formula & symmetry & system & theory & remark & theoretical smallest direct gap [eV] & expt. \\
\hline
CuAuGaBO$_4$ & I-4 & - & HSE & doubtful & 0.840 & - \\
ScGaAl2N4 & Pm & - & HSE & - & 4.364 & - \\
Fr$_4$AgBr$_3$ (francium silver bromide) & Cmmm & - & HSE & - & 2.620 & - \\
Se$_5$S$_3$ & P1 & - & M05-2X & - & 4.982 & - \\
MgZnTe$_2$ (magnesium zinc telluride) & Pmc2$_1$ & +2.4% (100) biaxial strain, out-of-plane dimension fixed & HSE & - & 2.288 & - \\
CaPbHf$_2$O$_6$ (calcium lead hafnium oxide) & Imm2 & lattice parameters set to SrPbHf$_2$O$_6$ values & LDA & - & 3.374 & - \\
Li$_2$TiN$_2$ (lithium titanium nitride) & P-3m1 & - & LDA+U & - & 1.882 & - \\
MgCdO$_2$ (magnesium cadmium oxide) & Pmmn & - & LDA & - & 1.577 & - \\
ZrSnO$_4$ (zirconium tin oxide) & P2$_1$/c & - & HSE & - & 4.400 & - \\
Li$_2$SnGeSe$_2$S$_2$ & Fmm2 & - & HSE & - & 2.146 & - \\
Bi$_4$Sb$_2$S$_3$ & P-3m1 & - & HSE06+D3(BJ) & - & 0.987 & - \\
In$_2$Al$_4$P$_3$As$_3$ & P3m1 & lattice parameters set to Ga$_2$Al$_4$P$_3$As$_3$ values & r2SCAN+D4 & - & 2.221 & - \\
Ga3NP2 & C222 & on the lattice of Al3NP2 & B3PW91 & - & 1.373 & - \\
alpha-cristobalite SiO$_2$ & P4$_1$2$_1$2 & ε$_{biax}$ = -0.5% in the (001) plane & evGW0@PBEsol & - & 9.045 & unstrained SiO2 (P42/mnm): optical gap 8.75 eV (single crystal, 290 K, optical absorption threshold) \\
HgAlSI & P3m1 & - & HSE & - & 1.511 & - \\
Mg$_3$BeAs$_2$O & P4/mmm & - & HSE & - & 0.328 & - \\
Sr$_2$ScTaO$_6$ (strontium scandium tantalum oxide) & I4/m & - & AM05 & - & 3.409 & - \\
K2ScInO4 & P2/m & - & DD-RSH-CAM+SOC & - & 6.370 & - \\
Be$_2$Hg$_2$Zn$_3$Te$_7$ (beryllium mercury zinc telluride) & R3m & - & PBEsol0+SOC & - & 1.762 & - \\
P$_2$Se & P2$_1$/m & ε$_{biax}$ = +0.75% in the (001) plane & revM11 & - & 4.660 & - \\
Pb3Ga3Ge2SbO14 & P321 & - & DD-r2SCANH+SOC & - & 4.752 & - \\
MgZnO$_2$ (magnesium zinc oxide) & Pmmn & ε$_{biax}$ = -0.75% in the (100) plane & HSE & - & 4.874 & MgZnO2 (alloy, P63mc): band gap 4.5 eV (film) \\
CO & P2$_1$3 & - & HSE & - & 7.828 & - \\
delafossite CuAlO2 & R-3m & +1% uniaxial strain along [0001] & HSE & - & 4.011 & - \\